Q: What does r2SCAN+rVV10 give for the Rh(001)–polar orthorhombic hafnia-structured ZrO2(210) interface (remark: this method failed a lab check: a work of adhesion's change between two substrates)?
A: The work of separation is 1.73 J/m², the work of adhesion (at most twice the metal's surface energy) is 1.73 J/m² and the contact angle is 116 degrees.

Q: What does r2SCAN+rVV10 give for face-centered cubic Pt(110) on rhombohedral CuAlO2(01-12)?
A: The shortest distance across is 2.17 Å and the interface dipole is 1.08 eV.

Task: estimate the r2SCAN+rVV10 with HSE06 band edges result for P-6m2 TaN(11-20) on P63mc ZnO(11-20) (remark: this method failed a lab check: a barrier's change between two metals on one substrate).
Answer: electron barrier -0.0505 eV and hole barrier 2.57 eV

Q: What does r2SCAN+rVV10 give for Fm-3m Ar(110) on C2/c Al2Ge2O7(110), fit 2?
A: The work of separation is 0.100 J/m², the shortest distance across is 3.15 Å and the interface dipole is -0.189 eV.

Q: What does r2SCAN+rVV10 with HSE06 band edges give for a film of cubic YH2(110) on cubic ZnS(110) (remark: this method failed a lab check: a barrier's change between two metals on one substrate)?
A: The electron barrier is 1.01 eV and the hole barrier is 2.39 eV.

Task: estimate the HSE06+SOC result for Al0.1875Ga0.8125N/Al0.3125Ga0.6875N on Al0.1875Ga0.8125N(10−10) (remark: this method failed a lab check: barrier for holes).
Answer: hole barrier from the first layer into the second 0.0783 eV

Task: estimate the HSE06+SOC result for an In0.75Ga0.25As0.8125Sb0.1875/AlSb0.9375As0.0625 heterostructure, coherently strained to (001)-oriented InAs.
Answer: electron barrier from the first layer into the second 1.27 eV, hole barrier from the first layer into the second 0.0271 eV, computed first layer's gap 0.164 eV and computed second layer's gap 1.46 eV

Q: What does r2SCAN with hybrid band edges give for a-Ba2La2O5/4H-SiC (remark: a learned potential made the glass)?
A: The hole barrier is 1.44 eV.

Q: What does G0W0 with spin-orbit coupling give for Be2HfF8 (I41/acd)?
A: The computed band gap is 11.99 eV.

Q: What does r2SCAN give for Zr2AlB2 (No. 187)?
A: The bulk modulus is 150 GPa.

In experiments on Ca2PbO4 (Pbam), the band gap is 2.94 eV (orthorhombic, powder).
Task: estimate the G0W0@r2SCAN result for Ca2PbO4 (No. 55).
Answer: computed band gap by G0W0 3.13 eV

Q: What does r2SCAN+rVV10 give for D0a Cu3Al(100) on trigonal MgBr2(0001) (remark: this method failed a lab check: work of separation)?
A: The work of separation is 0.241 J/m².

Task: estimate the HSE06+SOC result for a Cd0.5Zn0.5S/AlP heterostructure, coherently strained to (110)-oriented GaAs0.25P0.75 (remark: this method failed a lab check: barrier for electrons).
Answer: electron barrier from the first layer into the second 0.180 eV

Q: What does r2SCAN give for HfZrSi (No. 69)?
A: The computed band gap is 0.00 eV.

Task: estimate the r2SCAN+rVV10 result for Fm-3m NaBr(100) on I4/mmm Ba2ZrO4(001), fit 2.
Answer: work of separation 0.305 J/m², shortest distance across 2.30 Å and interface dipole 0.461 eV

Task: estimate the r2SCAN+rVV10 result for hexagonal Al5C3N(0001) on hexagonal ZnO(0001)A.
Answer: work of separation 2.28 J/m², shortest distance across 1.96 Å and interface dipole -0.00568 eV